Simulation summary

At the r²SCAN level, NpOs2Si2 (No. 139) shows a cell volume per atom of 16.9 Å³/atom.
According to r²SCAN, La2Ni9Zn (No. 65) has a cell volume per atom of 14.2 Å³/atom.
At the r²SCAN level, Au3RhZn6 (No. 11) shows a cell volume per atom of 15.0 Å³/atom.
At the r²SCAN+rVV10 level, AgBr5Cs2Sn (No. 36) shows a cell volume per atom of 36.3 Å³/atom.
At the r²SCAN+rVV10 level, As4Ba2In2Mg (No. 12) shows a cell volume per atom of 27.5 Å³/atom.
At the r²SCAN+rVV10 level, C16H12Cl2N2S3 (C2/c) shows a cell volume per atom of 11.8 Å³/atom.
According to r²SCAN, Mo9S11Tl2 (No. 148) has a cell volume per atom of 20.6 Å³/atom. As measured, it has a volume of 20.09 Å³/atom (diffraction).
At the r²SCAN level, Cu2O10P3 (No. 11) shows a cell volume per atom of 11.2 Å³/atom.
According to r²SCAN, monoclinic rubidium dichromate (No. 14) has a cell volume per atom of 18.2 Å³/atom. Experiment gives it a volume of 18.22 Å³/atom (diffraction).
At the r²SCAN level, BaPd9Sc2 (No. 166) shows a cell volume per atom of 18.1 Å³/atom.
According to r²SCAN, Al2Au3Cu3 (No. 47) has a cell volume per atom of 14.5 Å³/atom.
At the r²SCAN level, Pd7Cu4Ag (C2/m) shows a cell volume per atom of 14.1 Å³/atom.